First-principles data

crystal  symmetry  case  functional  remark  result  experiment
Ru2PtAg  P3m1, no. 156  gold substituting for ruthenium (Au_Ru) (site 5 of 6), doped with 16.7% gold  r²SCAN  -  density of states within about 0.4 eV of the Fermi energy 0.668 states/eV per atom  -
HfZrSe2Te2  Pm, no. 6  two-dimensional (2D) nanosheet, 2 monolayers  LDA  doubtful  vacuum work function 5.2 eV  -
Laves phase CsBi2  -  neutral bismuth vacancy (V_Bi), 24-atom supercell  r²SCAN  doubtful  density of states within about 0.4 eV of the Fermi energy 0.351 states/eV per atom  -
MgAg3  I4/mmm  (100) surface, 10.2 Å film  r²SCAN  doubtful: it includes the strain energy of another functional's geometry  γ_surf 1.1 J/m^2  -
TlTaS3(0 1 0) surface  Pnma, no. 62  7.1-Å-thick slab  GGA-PBE  -  average distance from each atom to its closest neighbor 2.417 angstrom; vertical distance between the film's topmost and bottommost nuclei 6.696 angstrom; smallest interatomic separation 2.238 angstrom  -
Ga6Sb4AsP  Cm, no. 8  -  PET-MAD-S 1.6 (machine-learned potential)  -  bulk modulus B_0 55 GPa  -
bcc Fe(1 1 1) surface  -  4.1-Å-thick slab  GGA-PBE  -  γ_surf 2.7 J/m^2  Fe (bcc, Im-3m): mean surface energy = 2.1 J/m²
rock-salt ZrN(0 0 1) surface  Fm-3m, no. 225  11.5-Å-thick slab  LDA  -  density of states within about 0.2 eV of the Fermi energy 0.326 states/eV per atom  -
HfZr3Mn8  P3m1, no. 156  -  SevenNet-0 (machine-learned potential)  -  formation enthalpy -0.2 eV atom⁻¹  -
IrPdGe  P4/nmm, no. 129  neutral iridium vacancy (V_Ir), 24-atom supercell  GGA-PBE  -  average outward displacement of the defect's nearest neighbors -0.063 angstrom; largest displacement of a host atom 0.224 angstrom  -
Ga3AsSb2  I-4m2  neutral As-on-Sb antisite, 30-atom cell  GGA-PBEsol  -  average outward displacement of the defect's nearest neighbors -0.137 angstrom; largest displacement of a host atom 0.150 angstrom  -
rock-salt AlN(1 1 0) surface  -  22.9-Å-thick slab  LDA  doubtful: it includes the strain energy of another functional's geometry  γ_surf 3.8 J/m^2  -
KSbO2(0 0 1) surface  C2/c, no. 15  9.2-Å-thick slab  LAK  -  calculated smallest direct gap 2.443 eV  -
TiTaSi4(0 1 0) surface  Amm2, no. 38  5.3-Å-thick slab  AM05  doubtful: it includes the strain energy of another functional's geometry  γ_surf 2.2 J/m^2  -
Tl2O  -  neutral O vacancy in a sheet, 36-atom cell, O-rich  GGA-PBEsol  doubtful  defect formation energy 2.1 eV  -
akimotoite (MgSiO3)  R-3  (11-20) surface, 7.1 Å film  r²SCAN  -  calculated smallest direct gap 4.345 eV  bulk MgSiO3 (enstatite, Pbca): band gap = 8.8 eV (300 K, normal-incidence specular reflectance)
Al6AsP5  P31m  -  GGA-PBE  -  formation enthalpy -0.6 eV atom⁻¹  -
tetragonal CaTiO3  I4/mcm, no. 140  -  rigid-ion Morse (force field)  -  cell volume per atom 11 Å^3/atom  volume = 11.76 Å³/atom (298 K, diffraction)
AuCuSn8  C222, no. 21  -  r²SCAN  doubtful: it includes the strain energy of another functional's geometry  formation enthalpy 0.1 eV atom⁻¹  -
Ta2WS6  Cm, no. 8  two-dimensional (2D) nanosheet, 2 monolayers  PBE+D3(BJ)  -  density of states within about 0.2 eV of the Fermi energy 0.539 states/eV per atom  -
Cs2Te5  Cmcm, no. 63  barium substituting for cesium (Ba_Cs) (site 2 of 2), doped with 12.5% barium  GGA-PBEsol  -  lattice parameter a 9.328 angstrom; lattice constant b 11.96 angstrom; c lattice constant 9.901 angstrom; mean dopant-site bond length (CN = 10) 3.788 angstrom; volume change per atom -2.333 %  -
WTiO4  Pnc2, no. 30  neutral oxygen vacancy (V_O) (next to 1 Ti and 2 W), 24-atom supercell  r²SCAN  -  density of states within about 0.4 eV of the Fermi energy 0.477 states/eV per atom  -
CaPb3I8  P-3m1, no. 164  -  PBE+D3(BJ)  -  lattice parameter a 9.085 angstrom; c lattice constant 6.935 angstrom; volumetric mass density 5.617 g cm⁻³; average distance from each atom to its closest neighbor 3.175 angstrom; average layer spacing d_avg 6.935 angstrom  -
WTe2  -  Se substituting for Te in a sheet, 1 in 24  GGA-PBE  -  ionization potential (IP) 4.7 eV  -
PbTiCl3I3  P3, no. 143  two-dimensional (2D) nanosheet, 2 monolayers  GGA-PBE  doubtful  ionization potential (IP) 6.3 eV  -
Mo3Ni(1 1 1) surface  Pm-3m, no. 221  4.4-Å-thick slab  GGA-PBE  -  density of states within about 0.2 eV of the Fermi energy 1.103 states/eV per atom  -
PdAu3(1 0 0) surface  C2/m, no. 12  9.4-Å-thick slab  GGA-PBE  -  vacuum work function 5.2 eV  -
Co  Fm-3m  (111) surface, 15.9 Å film  RPBE  doubtful  vacuum work function 5.0 eV  Co (fcc, Fm-3m): work function = 5 eV
AuCuSn2  -  slab cut parallel to the (10-10) plane, thickness: approx. 8 Å  GGA-PBE  -  calculated bandgap 0.0 eV  -
4H-GaSe  -  two-dimensional (2D) nanosheet, 2 monolayers  HSE06@PBE  -  calculated bandgap 2.2 eV  GaSe (P63mc): band gap = 3.0 eV (film, 2 layers, 77 K, scanning tunnelling spectroscopy)
Ge2Si  Pmn21, no. 31  tin substituting for germanium (Sn_Ge) (next to 3 Ge and 1 Si), 1 out of 16  LAK  doubtful: it includes the strain energy of another functional's geometry  ΔE_sub 0.5 eV  -
YNbSi4  C2, no. 5  tantalum substituting for niobium (Ta_Nb), 1 out of 5  GGA-PBEsol  doubtful: the average over energy may be far from the value at the Fermi level itself, and can even change the other way  density of states within about 0.4 eV of the Fermi energy 0.278 states/eV per atom  -